First-principles data

ThCr2Si2-type BaCu2S2, biaxially strained by +3% in the (001) plane
functional: DFT (PBEsol)
remark: without LO-TO splitting
maximum zone-center phonon frequency (no LO-TO splitting): 289 cm-1

CaZn2P2 (space group P-3m1), at 20 GPa
functional: DFT (PBEsol)
remark: without LO-TO splitting
maximum zone-center phonon frequency (no LO-TO splitting): 377 cm-1

hexagonal Au2AgSn intermetallic (space group #187)
functional: MACE-MPA-0 (machine-learned potential)
remark: without LO-TO splitting
maximum zone-center phonon frequency (no LO-TO splitting): 146 cm-1

4H-Ge, initial space group P63/mmc
functional: DFT (PBEsol)
remark: without LO-TO splitting
maximum zone-center phonon frequency (no LO-TO splitting): 283 cm-1
experiment: Ge (diamond cubic, Fd-3m): highest zone-centre phonon 300.5 cm⁻¹ (300 K, micro-Raman spectroscopy)

rock-salt CaSe (space group Fm-3m)
functional: DFT-LDA
remark: without LO-TO splitting
maximum zone-center phonon frequency (no LO-TO splitting): 192 cm-1
experiment: highest zone-centre phonon 168 cm⁻¹ (single crystal, infrared reflection)

L12 Pd3Sn (space group Pm-3m)
functional: DFT (PBEsol)
remark: without LO-TO splitting
maximum zone-center phonon frequency (no LO-TO splitting): 207 cm-1

B11 TiAg (space group #129)
functional: PET-OMAD-S (machine-learned potential)
remark: without LO-TO splitting
maximum zone-center phonon frequency (no LO-TO splitting): 287 cm-1

MoPt2-type VPt2 (space group #71)
functional: DFT (PBEsol)
remark: without LO-TO splitting
maximum zone-center phonon frequency (no LO-TO splitting): 235 cm-1